PBEsol0 run on lanthanum scandate (space group No. 156) finished: theoretical band gap = 5.78 eV; vs experiment: LaScO3 (Pnma): band gap = 6.0 eV (onset of optical conductivity)
B3LYP run on ScGe₂SbTe₅ (space group No. 156), under biaxial strain of -1.6% in the (0001) plane (remark: doubtful: the step to a band edge, which was taken from another method's bands, may not hold here) finished: theoretical band gap = 1.12 eV
HSE06 run on PbZrBr₆ (space group No. 149) finished: theoretical band gap = 3.57 eV
vdW-DF-C09 run on CuCoTiO₄ (space group No. 74), under biaxial strain of -1% in the (001) plane finished: theoretical band gap = 0.46 eV
PBE+D3(BJ) run on tungsten disulfide (space group No. 194), -2.4% axial strain in the [11-20] direction finished: theoretical band gap = 0.88 eV; vs experiment: WS2 (layered van der Waals crystal, P63/mmc): band gap = 1.4 eV (300 K, ionic liquid-gated ambipolar transistor transfer curves)
HSE06 run on W₂Mo₂Se₇Te (space group No. 156) finished: theoretical band gap = 1.10 eV
SCAN run on lithium manganese(III) oxide (space group No. 2) finished: theoretical band gap = 2.07 eV
PBE0@PBE run on Al₃As₂Sb (space group No. 156), under biaxial strain of +1% in the (0001) plane, other dimensions fixed finished: theoretical band gap = 1.65 eV